Computed values

compound, symmetry, case, functional, remark, result, experiment
triclinic NdYGaAlO₆, No. 2, F_O, the study of a defect in HSE06 (on r²SCAN's structures), 4f levels left out, "dopant donor level below the conduction-band bottom, by HSE06 1.05 eV; defect's acceptor level by HSE06, above the valence-band top 5.54 eV; defect's deepest level by HSE06, from the nearer band edge 1.05 eV", -
monoclinic LuHf₂O₅I, No. 14, -, DD-r²SCANH with spin-orbit coupling, -, excess of the least direct gap over the band gap by DD-r2SCANH 0.08 eV, -
hexagonal boron nitride, No. 190, -, r²SCAN+rVV10, -, volume 9.1 Å³ per atom, BN (F-43m): volume = 5.91 Å³/atom (diffraction)
monoclinic Rb₂NiTe₂, No. 12, -, HSE06, -, calculated least direct gap 2.23 eV; calculated band gap with spin-orbit coupling 1.30 eV, -
triclinic In₁₃Ge₂B₂As₁₅S₆₄, No. 1, -, r²SCAN+rVV10, -, density 3.41 g/cm³; energy above competing phases 90 meV/atom; cohesive energy 3.40 eV/atom, -
(021) orthorhombic Gd₃Ir surface, No. 62, -, r²SCAN+rVV10, -, surface energy 1.18 J/m², -
(112) tetragonal MgGeV₂O₈ surface, No. 81, -, r²SCAN, -, surface energy 0.82 J/m², -
Li2SnTeO6, Pnn2, (010) surface, r²SCAN+rVV10, -, semilocal ionisation energy 8.21 eV; semilocal electron affinity 5.09 eV, -
tetragonal Cs₂ZnGeSe₄, No. 121, -, HSE06+D3, -, net magnetic moment 0.00 μB per atom, -
monoclinic BCN, No. 6, -, r²SCAN+rVV10, -, net magnetic moment 0.00 μB per atom, -
orthorhombic PtTi₁₁O₂₄, No. 25, -, r²SCAN+U, -, density 4.41 g/cm³, -
Ce6Pd16Al7, Fm-3m, interstitial H, r²SCAN, -, binding energy of one added H atom 1.25 eV; volume that one added H atom takes up 2.6 Å³; change of the cell's net moment with one H atom added 0.00 μB, -
orthorhombic DyAl₃C₃, No. 62, anion: C, r²SCAN+rVV10, -, energy of hydrolysis to CH4 -3.23 eV per H₂O, -
cubic Ti₃Zn₃C, No. 227, -, r²SCAN, -, largest atomic moment 0.20 μB; magnetisation 0.12 T; size of the spin polarisation at Fermi level 23 %; lead of parallel spins over the best other order 4 meV per magnetic atom, -
(100) orthorhombic Gd₇HfV₇SiO₃₂ surface, No. 42, -, r²SCAN, -, surface energy 0.66 J/m², -
orthorhombic Fe₄Ni₅Pt₃, No. 35, -, r²SCAN, -, largest atomic moment 3.21 μB; magnetisation 1.31 T; size of the spin polarisation at Fermi level 46 %; lead of parallel spins over the best other order 60 meV per magnetic atom, -
rhombohedral Ca₅Ni₆Rh₆Ga₇, No. 166, -, r²SCAN, -, formation energy -0.55 eV per atom, -
trigonal MgGa₂N₂, No. 156, -, r²SCAN, -, net magnetic moment 0.00 μB per atom, -
orthorhombic Rb₂Pd₃S₄, No. 69, -, r²SCAN, -, net magnetic moment 0.00 μB per atom, -
ZnCN2, I-42d, "neutral Zn vacancy, Zn-rich", r²SCAN, -, formation energy 4.83 eV, -
Mg3Al2N4, P63/mmc, -, HSE06, -, calculated band gap 3.30 eV, -
SnTe5, P2/m, (110) surface, r²SCAN+rVV10, -, work function 4.84 eV, -
trigonal Ti₁₀Cd₂PbB₁₆, No. 156, -, r²SCAN, -, mean surface energy of the equilibrium shape 1.14 J/m²; share of the equilibrium shape on its main form of face 73 %; flatness of the equilibrium shape 5.7; elongation of the equilibrium shape 1, -
hexagonal LiCa₂Os₃, No. 194, -, r²SCAN, -, formation energy 0.01 eV per atom, -